{"formula": "Co3Ni2Pt", "sg": "P4/mmm", "xc": "r2SCAN+rVV10", "DOS within ~0.2 eV of E_F [states/eV per atom]": 0.790, "spin polarization P close to the Fermi level [%]": -62.18, "maximum local spin moment [μB]": 2.033}
{"formula": "Sn3TeSe5", "sg": "R3", "case": "biaxially strained by -1.5% in the (0001) plane", "xc": "r2SCAN+rVV10+SOC", "total energy per atom referenced to zero strain [meV per atom]": 4.833, "average in-plane stress (tensile positive) [GPa]": -1.921}
{"formula": "ZnPtSr2", "sg": "R3m", "xc": "PET-OMat-S (machine-learned potential)", "wavenumber of the lowest-lying optical phonon at the Brillouin zone centre (negative if imaginary) [cm⁻¹]": 81.43}
{"formula": "Sn2CdPbSe4", "sg": "P2/m", "case": "uniaxial strain ∥ [100]: -1.5%", "xc": "r2SCAN+SOC", "calculated band gap E_g [eV]": 0.00}
{"formula": "AgRbF6", "sg": "R-3m", "case": "at 1.5 GPa", "xc": "PET-OMat-S (machine-learned potential)", "mean atomic volume [Å³ per atom]": 16.2}
{"formula": "FrAg4Br5", "sg": "Immm", "xc": "PBEsol+SOC", "remark": "doubtful: it includes the strain energy of another functional's geometry", "formation enthalpy [eV/atom]": -0.57}
{"formula": "ZnHg2CdTe4", "sg": "P-4m2", "case": "biaxially strained by +2% in the (110) plane", "xc": "GAM", "remark": "doubtful: differences from other cells or methods may come from unequal k-meshes, smearings or other settings", "wavenumber of the lowest-lying optical phonon at the Brillouin zone centre (negative if imaginary) [cm⁻¹]": 21.25}
{"formula": "InMgRh2", "sg": "P4/mmm", "xc": "hybrid DFT (HSE06)", "formation enthalpy [eV/atom]": -0.71}
{"formula": "CSi3", "sg": "P3m1", "xc": "hybrid DFT (HSE06)", "DOS within ~0.4 eV of E_F [states/eV per atom]": 0.108}
{"formula": "Ba3Sr3As2PBr3", "sg": "Cm", "xc": "N12-SX", "calculated band gap E_g [eV]": 2.06}
{"formula": "MgSiAs2", "sg": "Pna21", "experimental value": "MgSiAs2 (I-42d): band gap 1.83 eV", "xc": "hybrid DFT (HSE06)", "calculated band gap E_g [eV]": 2.08}
{"formula": "ordered Cs1.5Na1.5P", "sg": "R-3m", "xc": "SCAN0", "calculated minimum direct energy gap [eV]": 1.816}
{"formula": "Cu3AgNi", "sg": "Imm2", "xc": "DFT (PBEsol)", "θ_D from the mean sound velocity [K]": 324.4}
{"formula": "La3ZnO", "sg": "Pm-3m", "xc": "HSE12s", "Voigt–Reuss–Hill shear modulus [GPa]": 36.69, "E_VRH [GPa]": 92.48, "elastic constant C11 [GPa]": 120.6, "elastic constant C12 [GPa]": 36.10, "elastic constant C44 [GPa]": 33.40, "Voigt-Reuss-Hill Poisson ratio ν_VRH": 0.260}
{"formula": "YAg", "sg": "Pm-3m", "experimental value": "volume 23.70 Å³/atom (diffraction)", "xc": "DFT (PBEsol)", "mean atomic volume [Å³ per atom]": 23.0}
{"formula": "manganese metasilicate", "sg": "R-3", "xc": "DD-RSH-CAM", "total magnetic moment per atom [μB/atom]": 0.00}
{"formula": "In5LiCa", "sg": "P4/mmm", "xc": "DFT (PBEsol)", "wavenumber of the lowest-lying optical phonon at the Brillouin zone centre (negative if imaginary) [cm⁻¹]": 53.87}
{"formula": "Cu3Ni2Al", "sg": "P6/mmm", "xc": "PET-OMat-S (machine-learned potential)", "remark": "without LO-TO splitting", "highest-frequency Γ mode without LO–TO splitting [cm⁻¹]": 406}
{"formula": "AlGa2ZnCa", "sg": "I-4m2", "case": "biaxially strained by +3% in the (001) plane", "xc": "DFT (r2SCAN)", "mean atomic volume [Å³ per atom]": 20.0}
{"formula": "Be4KAs3", "sg": "P4/mmm", "xc": "MACE-MPA-0+D3(BJ) (machine-learned potential)", "wavenumber of the lowest-lying optical phonon at the Brillouin zone centre (negative if imaginary) [cm⁻¹]": 61.43}
{"formula": "Al2YSi2", "sg": "C2/m", "xc": "vdW-DF3-opt2", "remark": "doubtful: it includes the strain energy of another functional's geometry", "formation enthalpy [eV/atom]": -0.30}
{"formula": "SnPb3S4", "sg": "C2/m", "case": "biaxially strained by -1.5% in the (001) plane", "xc": "r2SCAN+SOC", "total energy per atom referenced to zero strain [meV per atom]": 3.833, "average in-plane stress (tensile positive) [GPa]": -1.631}
{"formula": "Rh3Y2LaC6", "sg": "C2", "xc": "DFT (LDA)", "calculated band gap E_g [eV]": 0.00}
{"formula": "Ag10CoNi", "sg": "I4/mmm", "xc": "DFT (PBEsol)", "DOS within ~0.4 eV of E_F [states/eV per atom]": 0.613, "spin polarization P close to the Fermi level [%]": -49.98, "Voigt–Reuss–Hill shear modulus [GPa]": 39.42, "E_VRH [GPa]": 107.3, "elastic constant C11 [GPa]": 162.6, "elastic constant C12 [GPa]": 106.3}
{"formula": "VCu2LiSeS3", "sg": "Cm", "xc": "PET-OMat-S (machine-learned potential)", "mean atomic volume [Å³ per atom]": 22.1}
{"formula": "Bi4O7", "sg": "P-1", "case": "biaxially strained by +2% in the (001) plane", "experimental value": "unstrained Bi4O7 (P-1): band gap 1.89 eV (optical gap quoted from earlier work)", "xc": "r2SCAN+D3(BJ)", "calculated band gap E_g [eV]": 1.53}
{"formula": "Ag2CsCl3", "sg": "Immm", "xc": "hybrid DFT (HSE06)", "calculated minimum direct energy gap [eV]": 3.679}
{"formula": "Ga3BAs4", "sg": "P-4m2", "xc": "hybrid DFT (HSE06)", "theoretical density [g cm⁻³]": 5.293, "mean nearest-neighbour distance [angstrom]": 2.342, "a [angstrom]": 3.832, "c [angstrom]": 11.11, "mean As-site bond distance (CN = 4) [angstrom]": 2.369}
{"formula": "lithium zinc phosphate", "sg": "I-4", "xc": "MS-PBEl", "formation enthalpy [eV/atom]": -2.11}
{"formula": "Be2Ge2P3As", "sg": "C2", "xc": "optB86b-vdW", "mean atomic volume [Å³ per atom]": 18.2}
{"formula": "PbCdPAs", "sg": "R3m", "xc": "DFT (r2SCAN)", "mean atomic volume [Å³ per atom]": 28.5}
{"formula": "YBaNO", "sg": "P4/mmm", "xc": "MACE-MPA-0 (machine-learned potential)", "wavenumber of the lowest-lying optical phonon at the Brillouin zone centre (negative if imaginary) [cm⁻¹]": -286.0}